According to OFR2, tetragonal Sc2BaO4 (space group I41/amd, no. 141) has a calculated widest gap near the Fermi level of 3.281 eV and a calculated gap between filled and empty levels of 3.281 eV. At the HSE06 hybrid DFT level, a neutral oxygen vacancy defect (site 2 of 2) in orthorhombic CdSr2O3 (space group Immm, no. 71) (30-atom cell) shows a calculated widest gap near the Fermi level of 2.056 eV and a calculated gap between filled and empty levels of 2.056 eV. According to GFN1-xTB (tight binding), a neutral boron vacancy defect (next to 2 As and 2 P) in orthorhombic B4PAs2Sb (space group Pmm2, no. 25) (64-atom cell) has a calculated widest gap near the Fermi level of 0.819 eV and a calculated gap between filled and empty levels of 0.000 eV. According to PBE0-1/3, a neutral scandium antisite on the indium site in orthorhombic In2ScN3 (space group Immm, no. 71) (30-atom cell) has a calculated widest gap near the Fermi level of 3.425 eV and a calculated gap between filled and empty levels of 3.425 eV. As measured, AlGa2N3 (alloy, P63mc) has a band gap of 4.09 eV (film, photoluminescence peak). At the r2SCAN+D3(BJ) level, tetragonal AlGa2N3 (space group P-4m2, no. 115) shows a calculated widest gap near the Fermi level of 2.941 eV and a calculated gap between filled and empty levels of 2.941 eV. At the HISS level, a neutral germanium antisite on the zirconium site (site 1 of 2) in triclinic TiZr2GeO8 (space group P1, no. 1) (36-atom cell) shows a calculated widest gap near the Fermi level of 5.394 eV and a calculated gap between filled and empty levels of 5.394 eV. According to DFT (PBEsol), orthorhombic ZnHgSTe (space group I212121, no. 24) has a calculated widest gap near the Fermi level of 0.273 eV and a calculated gap between filled and empty levels of 0.273 eV. According to r2SCAN+D3(BJ), iodine at the selenium position (site 5 of 5) in monoclinic Pt2Hf3Se10 (space group C2/m, no. 12) (10% I) has a calculated widest gap near the Fermi level of 0.336 eV and a calculated gap between filled and empty levels of 0.000 eV. According to r2SCAN meta-GGA, cubic YLiCs2I6 (space group Fm-3m, no. 225) has a calculated widest gap near the Fermi level of 3.444 eV and a calculated gap between filled and empty levels of 3.444 eV. At the DFT (PBEsol) level, a neutral silicon vacancy defect in monoclinic SnZn2Si2O8 (space group C2/m, no. 12) (26-atom cell) (remark: doubtful: the moment doesn't fit the electron count, so bands are partly filled on this k-mesh) shows a calculated widest gap near the Fermi level of 2.189 eV and a calculated gap between filled and empty levels of 0.000 eV. At the DD-RSH-CAM level, RbNaZnS2 (space group C2/c) shows a calculated widest gap near the Fermi level of 4.540 eV and a calculated gap between filled and empty levels of 4.540 eV. According to HSE06 hybrid DFT, tin at the antimony position in tetragonal Li3SbS4 (lithium thioantimonate) (space group I-42m, no. 121) (1 in 8) has a calculated widest gap near the Fermi level of 3.146 eV and a calculated gap between filled and empty levels of 0.000 eV.